C6H7N3O3 (P21/c): theory against experiment

Volume: calculated: r2SCAN+D3(BJ) 8.832 Å³/atom; PET-OMat-S+D3(BJ) (machine-learned potential) 9.304 Å³/atom; rVV10 8.949 Å³/atom | lab: 8.66 Å³/atom (120 K, diffraction); 9.46 Å³/atom (173 K, diffraction); 9.12 Å³/atom (100 K, diffraction)